Simulation summary

Task: estimate the r2SCAN0 result for orthorhombic FeLaO3 (Pnma, No. 62) (structure from r2SCAN with a Hubbard U correction).
Answer: computed band gap 5.1 eV

In experiments on NbBr5 (phase not stated), the band gap is 2.0 eV.
Task: estimate the r2SCAN+D4 result for the niobium bromide NbBr5 (P-1, No. 2).
Answer: computed band gap 1.8 eV

Q: What does r2SCAN0 give for Nb2K3AsSe11 (Cc, No. 9) (using the r2SCAN-rVV10 relaxed structure)?
A: The computed band gap is 2.8 eV.

Q: What does B3LYP give for Al2MgO4 spinel (Fd-3m, No. 227)?
A: The computed band gap is 7.5 eV.

Task: estimate the PBE0 result for olivine FeLiPO4 (structure from r2SCAN with a Hubbard U correction).
Answer: computed band gap 4.9 eV

In the lab, V3Ge (Pm-3n) shows a band gap of 0 eV (a metal, no gap).
Task: estimate the HSE06+D3 result for A15 V3Ge.
Answer: computed band gap 0.0 eV

Task: estimate the B3LYP result for yellow-phase CsSnI3 (Pnma).
Answer: computed band gap 3.2 eV

Task: estimate the LDA result for the niobium fluoride NbF5 (C2/m, No. 12).
Answer: computed band gap 5.0 eV

Task: estimate the r2SCAN0 result for the strontium tin selenide Sr2SnSe5 (P21212, No. 18) (using the r2SCAN-rVV10 relaxed structure).
Answer: computed band gap 2.6 eV

Experimentally, Na2MnGe2Se6 (I4/mcm) has an optical gap of 1.93 eV (an indirect gap, at an unstated temperature, by UV-vis-NIR spectroscopy).
Task: estimate the PBE0 result for Na2MnGe2Se6 (I4/mcm).
Answer: computed band gap 3.3 eV

Q: What does r2SCAN0 give for the potassium molybdenum oxide K2Mo2O7 (P-1, No. 2)?
A: The computed band gap is 6.1 eV.

Experiment gives Ru2Ge3 (P-4c2) a band gap of 0.34 eV (tetragonal (high-temperature), high-temperature phase, from resistivity, resistivity vs temperature).
Q: What does CAM-B3LYP give for high-temperature Ru2Ge3 (single point on the r2SCAN geometry)?
A: The computed band gap is 3.1 eV.

Task: estimate the DD-RSH-CAM with spin-orbit coupling result for the silver tantalum oxide AgTaO3 (R3c, No. 161) (single point on the r2SCAN geometry).
Answer: computed band gap 4.2 eV

Experiment gives MnSi (P213) a band gap of 0 eV (a metal, no gap).
Task: estimate the HSE06+D3 result for FeSi-type MnSi.
Answer: computed band gap 0.0 eV

Task: estimate the HSE06 with spin-orbit coupling result for the indium iodide InI (Cmcm, No. 63) (using the r2SCAN-rVV10 relaxed structure).
Answer: computed band gap 1.4 eV

When ZnS (P63mc) is measured, the band gap is 3.91 eV (2H, 2 K, gap at Gamma).
Task: estimate the QSGW result for wurtzite ZnS (P63mc, No. 186) (single point on the r2SCAN geometry).
Answer: computed band gap 4.4 eV

Measurements on GaAs (F-43m) find a band gap of 1.4 eV (cubic, 298 K).
Q: What does evGW0 give for zinc blende GaAs (F-43m, No. 216) (single point on the r2SCAN geometry)?
A: The computed band gap is 1.5 eV.

As measured, BaLa2ZnO5 (I4/mcm) has an optical gap of 4.7 eV (roughly, from a Tauc plot for an indirect gap, at an unstated temperature, by diffuse reflectance, on a powder).
Q: What does PBE0 give for the barium lanthanum zinc oxide BaLa2ZnO5 (I4/mcm, No. 140)?
A: The computed band gap is 5.4 eV.

In experiments on SnNb2O6 (C2/c), the optical gap is 2.33 eV (roughly, with about 2.45 eV in most powders from a flux, at an unstated temperature, by diffuse reflectance).
Task: estimate the DD-RSH-CAM with spin-orbit coupling result for SnNb2O6 (C2/c) (on the r2SCAN structure).
Answer: computed band gap 2.8 eV

Task: estimate the HSE06 result for SmNaP2S6 (P21/c, No. 14) (single point on the r2SCAN geometry) (remark: 4f levels left out).
Answer: computed band gap 3.8 eV

Task: estimate the HISS result for In2BP3O12 (P63/m, No. 176) (single point on the r2SCAN geometry).
Answer: computed band gap 7.2 eV

Task: estimate the vdW-DF2 result for the barium zinc vanadium oxide Ba2ZnV2O8 (P21/c, No. 14).
Answer: computed band gap 3.1 eV

Experiment gives LiSrBO3 (P21/c) an optical gap of 5.81 eV (powder, sol-gel phosphor host, Gd-doped samples studied, diffuse reflectance).
Q: What does HSE06 give for LiSrBO3 (P21/c) (on the r2SCAN structure)?
A: The computed band gap is 6.2 eV.

Q: What does r2SCAN-L give for the cesium copper iodide CsCu2I3 (Cmcm, No. 63)?
A: The computed band gap is 2.2 eV.

When Sr2CaWO6 (P21/c) is measured, the band gap is 3.51 eV (double perovskite, powder, optical gap quoted from earlier work).
Q: What does r2SCAN0 give for Sr2CaWO6 (P21/c) (on the r2SCAN structure)?
A: The computed band gap is 5.7 eV.

Q: What does HSEsol give for BaTi5O11 (P21/c)?
A: The computed band gap is 4.3 eV.

Q: What does HSE06 give for K2Te (Fm-3m)?
A: The computed band gap is 2.9 eV.

Experiment gives CoP3 (Im-3) a band gap of 0.43 eV (skutterudite, 298 K).
Task: estimate the mBJ result for the cobalt phosphide CoP3 (Im-3, No. 204) (single point on the r2SCAN geometry).
Answer: computed band gap 0.0 eV

Q: What does CAM-B3LYP give for the cesium silver vanadium sulfide Cs2AgVS4 (Fddd, No. 70) (using the r2SCAN-rVV10 relaxed structure)?
A: The computed band gap is 5.2 eV.

As measured, AuSe (C2/m) has a band gap of 0.7 eV (β, bulk).
Q: What does r2SCAN-L give for the gold selenide AuSe (C2/m, No. 12)?
A: The computed band gap is 0.2 eV.

Q: What does HSEsol give for the barium mercury sulfide BaHgS2 (Pmc21, No. 26)?
A: The computed band gap is 1.9 eV.

As measured, ZnCu2GeSe4 (I-4) has a band gap of 1.38 eV (powder, diffuse reflectance).
Q: What does OFR2 give for kesterite ZnCu2GeSe4?
A: The computed band gap is 0.1 eV.